Simulation summary

When ZrTiN2 (R-3m) is calculated with DFT (LDA), the a is 3.088 angstrom, the cell length c is 15.08 angstrom, the density is 6.685 g/cm³, the ⟨dNN⟩ is 2.156 angstrom and the smallest interatomic separation is 2.130 angstrom.
When a cadmium-for-indium substitution (3-fold site) in In2NAs (R3m) (1 in 14) is calculated with DFT-PBEsol, the a is 3.837 angstrom, the cell length c is 19.89 angstrom, the ⟨d⟩ from the doped site to its 3 NNs is 2.379 angstrom and the relative change in volume per atom is -0.491 %.
We ran DFT-PBEsol on MgMnS3 (R-3) and found that its a is 6.058 angstrom and its cell length c is 16.57 angstrom.
We ran DFT-PBEsol on Si3Ge3N8 (Pm) and found that its a is 7.815 angstrom, its unit-cell parameter b is 2.995 angstrom, its cell length c is 7.845 angstrom, its density is 4.313 g/cm³, its ⟨dNN⟩ is 1.762 angstrom and its lattice angle β of the conventional cell is 119.7 deg.
We ran DFT-PBEsol on PtNiGe2 (Pmc21) and found that its a is 3.547 angstrom, its unit-cell parameter b is 5.966 angstrom, its cell length c is 5.533 angstrom, its density is 11.32 g/cm³, its ⟨dNN⟩ is 2.395 angstrom and its smallest interatomic separation is 2.378 angstrom.
When Mg substituting for Sb in trigonal Cs3Sb2Br9 (P-3m1) (16.7% Mg) is calculated with DFT-PBE, the a is 8.078 angstrom, the cell length c is 9.860 angstrom, the ⟨d⟩ from the doped site to its 6 NNs is 2.751 angstrom and the relative change in volume per atom is -2.431 %.
When rock-salt CsCl (Fm-3m) is calculated with DFT-PBEsol, the a is 6.890 angstrom, the density is 3.420 g/cm³, the ⟨dNN⟩ is 3.445 angstrom and the smallest interatomic separation is 3.445 angstrom. Measurements on CsCl (Fm-3m) find a = 7.02 Å (β, rock salt, near transition point, 445 C) and a density of 3.23 g/cm³ (halite type, high-temperature phase).
We ran DFT-PBEsol on CoNi2Si6 (Immm) and found that its a is 3.778 angstrom, its unit-cell parameter b is 5.349 angstrom, its cell length c is 11.32 angstrom, its density is 5.005 g/cm³, its ⟨dNN⟩ is 2.302 angstrom and its mean bond length at the Ni site for 8-fold coordination is 2.321 angstrom.
When BiSbSeTe2 (R3m) (under +1.5% of biaxial strain in the (0001) plane) is calculated with PBE+D3(BJ), the a is 4.306 angstrom and the cell length c is 29.03 angstrom.
When a (001) thin film of tantalum (Ta) (about 10 Å thick) is calculated with DFT-PBE, the a is 3.319 angstrom, the ⟨dNN⟩ is 2.797 angstrom and the vertical distance between the top and bottom atoms is 7.940 angstrom.
When PdNi2Si6 (Fmmm) is calculated with DFT-r2SCAN, the a is 5.398 angstrom, the unit-cell parameter b is 5.402 angstrom, the cell length c is 17.27 angstrom, the density is 5.174 g/cm³, the ⟨dNN⟩ is 2.359 angstrom and the mean bond length at the Pd site for 8-fold coordination is 2.496 angstrom.
When Zr2Fe3Ga (P63/mmc) is calculated with DFT-PBEsol, the a is 4.951 angstrom and the cell length c is 8.052 angstrom.
When Th5Bi3 (P63/mcm) is calculated with DFT-r2SCAN, the a is 9.566 angstrom and the cell length c is 6.533 angstrom.
We ran DFT-PBEsol on KCd13 (Fm-3c) and found that its a is 13.65 angstrom. Experimentally, it has a = 13.803 Å (X-ray powder diffraction).
When ZnHgSeTe (R3m) is calculated with DFT-PBE, the a is 4.377 angstrom, the cell length c is 21.74 angstrom, the density is 6.525 g/cm³, the ⟨dNN⟩ is 2.645 angstrom and the smallest interatomic separation is 2.615 angstrom.
When SiGe (P1) is calculated with DFT-r2SCAN, the a is 3.927 angstrom, the unit-cell parameter b is 6.792 angstrom and the cell length c is 10.38 angstrom.
When W3CrO12 (Pmm2) is calculated with DFT-PBE, the a is 5.256 angstrom, the unit-cell parameter b is 10.52 angstrom, the cell length c is 4.046 angstrom, the density is 5.904 g/cm³, the ⟨dNN⟩ is 1.788 angstrom and the mean bond length at the W site for 5-fold coordination is 1.880 angstrom.
When a bismuth-for-tellurium substitution (site 2 of 3) in Cd5HgS3Te3 (P3m1) (11.1% Bi) is calculated with DFT-r2SCAN, the a is 4.386 angstrom, the cell length c is 21.88 angstrom, the ⟨d⟩ from the doped site to its 4 NNs is 2.845 angstrom and the relative change in volume per atom is 0.269 %.
We ran DFT-PBE on orthorhombic manganese phosphide and found that its a is 5.189 angstrom, its unit-cell parameter b is 3.159 angstrom, its cell length c is 5.843 angstrom, its density is 5.958 g/cm³, its ⟨dNN⟩ is 2.262 angstrom and its smallest interatomic separation is 2.262 angstrom. In experiments on MnP (Pnma), a = 5.916 Å (orthorhombic, distorted NiAs type (Pbnm setting), single crystal, Pbnm setting, on the paper's own axes) and the density is 5.706 g/cm³ (X-ray).
When Hf2ReIr (Fm-3m) is calculated with DFT-PBEsol, the a is 6.465 angstrom.
When VWCN (R3m) is calculated with DFT-PBEsol, the a is 3.011 angstrom, the cell length c is 14.71 angstrom, the density is 11.25 g/cm³, the ⟨dNN⟩ is 2.057 angstrom and the smallest interatomic separation is 1.968 angstrom.
We ran DFT-PBEsol on a phosphorus-for-tellurium substitution in K3SbTe4 (I-43m) (1 in 16) and found that its a is 8.357 angstrom, its average distance from the dopant site to its nearest neighbor is 2.435 angstrom and its relative change in volume per atom is -1.561 %.
When a tungsten-for-niobium substitution (next to 6 Sb) in TaNb3As2Sb2 (Pmm2) (16.7% W) is calculated with DFT-r2SCAN, the a is 3.562 angstrom, the unit-cell parameter b is 3.573 angstrom, the cell length c is 12.08 angstrom, the ⟨d⟩ from the doped site to its 6 NNs is 2.740 angstrom and the relative change in volume per atom is -1.119 %.
When Al2Ga4P3As3 (Cm) is calculated with DFT-PBE, the a is 6.863 angstrom, the unit-cell parameter b is 11.89 angstrom and the cell length c is 6.530 angstrom.